With PBEsol, we obtain for rhombohedral SrCd2As2 (R-3m, rhombohedral) a density ρ of 5.967 g/cm3, a mean NN distance of 2.748 Å, a cell length a of 4.373 Å, a unit-cell edge length c of 23.30 Å and an avg. NN distance at the Cd site (3 neighbors) of 2.644 Å. Experiment gives NbIr3 (Pm-3m) a volume of 14.75 Å³/atom (diffraction). Calculations on Cu3Au-type NbIr3 with PBEsol yield a mean atomic volume of 14.6 A^3/atom. Experimentally, AgTlI2 (I4/mcm) at ambient pressure has a volume of 33.30 Å³/atom (diffraction). With HSE06, we obtain for tetragonal AgTlI2 (I4/mcm, tetragonal) (at 4 GPa) a mean atomic volume of 30.2 A^3/atom. Calculations on rhombohedral ordered Ga0.6Al0.4As (R3m, rhombohedral) with r²SCAN (remark: doubtful: two programs disagree under PBEsol) yield a lattice thermal conductivity in the c direction at room temperature of 26.22 W m⁻¹ K⁻¹. With PBEsol, we obtain for tetragonal MgAu2Ga (P4/mmm, tetragonal) a lowest zone-center optical phonon frequency (negative if imaginary) of 32.77 cm⁻¹. Calculations on tetragonal YScTa (I4mm, tetragonal) with SevenNet-l3i5 (machine-learned potential) yield a bulk modulus K of 92 GPa. Calculations on tetragonal CaPtLi2 (P4/mmm, tetragonal) (same cell size and shape as CaPtAu2) with WC (remark: doubtful) yield a mean carrier speed at the Fermi energy of 5.165 10⁵ m/s. As measured, GaP (F-43m) has a volume of 20.24 Å³/atom (diffraction). Calculations on zinc-blende GaP with rSCAN yield a mean atomic volume of 20.5 A^3/atom. Calculations on orthorhombic Ti2TaMo3 (Cmmm, orthorhombic) with TM yield an enthalpy of formation of -0.06 eV atom⁻¹. With PBEsol, we obtain for tetragonal LaInN (P4/nmm, tetragonal) a mean atomic volume of 24.9 A^3/atom. With r2SCAN+SOC, we obtain for monoclinic LuPd2Ag (C2/m, monoclinic) a mean atomic volume of 17.2 A^3/atom. Calculations on Ni2Al3 (P63/mmc) (on the lattice of Ni2Si3) with HSE06 yield a calculated energy band gap of 0.00 eV. Calculations on orthorhombic BaCu3O4 (Cmmm, orthorhombic) ([001] axis strained uniaxially by +4.5%) with CHGNet 0.3.0 (machine-learned potential) yield a lowest zone-center optical phonon frequency (negative if imaginary) of -43.22 cm⁻¹. In the lab, unstrained SrCO3 (Pnma) shows a volume of 12.95 Å³/atom (diffraction). With BEEF-vdW, we obtain for rhombohedral SrCO3 (R3m, rhombohedral) ([0001] axis strained uniaxially by +0.75%) a mean atomic volume of 13.8 A^3/atom. With PBEsol, we obtain for tetragonal VNi2Zn (P4/mmm, tetragonal) (same cell size and shape as VRu2Zn) a c-axis unscreened plasma energy of 4.411 eV, a mean ρ0 × λ over crystal directions of 8.258 10⁻¹⁶ Ω m², an in-plane ρλ product of 8.009 10⁻¹⁶ Ω m² and a ρλ along the c-axis of 8.806 10⁻¹⁶ Ω m². With WC, we obtain for tetragonal AgPt (P4/nmm, tetragonal) an electronic density of states near the Fermi level (within about 0.2 eV) of 0.889 states/eV per atom and a mean carrier speed at the Fermi energy of 3.978 10⁵ m/s. With r2SCAN+D4, we obtain for Ga4AlP5 (Imm2) (remark: doubtful) an average electron effective mass of 0.34 m_e. With rVV10, we obtain for Pb2Bi2STe4 (R3m) a mean atomic volume of 35.0 A^3/atom. Calculations on tetragonal Li2Pd3Zn (P4/mmm, tetragonal) with r²SCAN yield an electronic density of states near the Fermi level (within about 0.2 eV) of 0.185 states/eV per atom. With GFN1-xTB (tight binding), we obtain for 2H-Ge (+2.4% biaxial strain parallel to (11-20), zero out-of-plane strain) a strain energy of 13.28 meV/atom and an average in-plane stress (σxx + σyy)/2 (tensile > 0) of 3.416 GPa. Calculations on WNbC2 (Amm2) with PBEsol+DMFT yield a largest long-lived d-shell local moment in the paramagnetic state of 0.122 μB, a largest instantaneous d-electron local moment of 1.659 μB and a quasiparticle mass enhancement of 1.054. Calculations on triclinic PdGe2TeS4Se (P1, triclinic) (same cell size and shape as PdPt2TeS4Se) with LDA yield an electronic density of states near the Fermi level (within about 0.2 eV) of 0.216 states/eV per atom. Calculations on hexagonal V2AlO (P63/mmc, hexagonal) with HSE12 yield a calculated energy band gap of 0.00 eV. With PBEsol, we obtain for cubic PtAg3 (Pm-3m, cubic) ([111] axis strained uniaxially by +3%) a lowest zone-center optical phonon frequency (negative if imaginary) of 109.0 cm⁻¹.